Computed values

We ran TASK on ordered ZnSi0.5Ge0.5Se3 (space group R3) and found that its hole mass (harmonic mean over directions) is 0.371 m_e. When open-framework Si (Si24) is calculated with HSE, the lattice constant a is 3.829 Å, the lattice constant b is 10.69 Å, the lattice constant c is 12.69 Å, the density is 2.155 g/cm³, the mean distance to the nearest neighbour is 2.340 Å and the shortest distance from Si to its first shell of neighbours is 2.335 Å. In the lab, it shows a = 3.818, b = 10.692, c = 12.637 Å (powder X-ray diffraction, on the paper's own axes) and a density of 2.163 g/cm³ (Si24).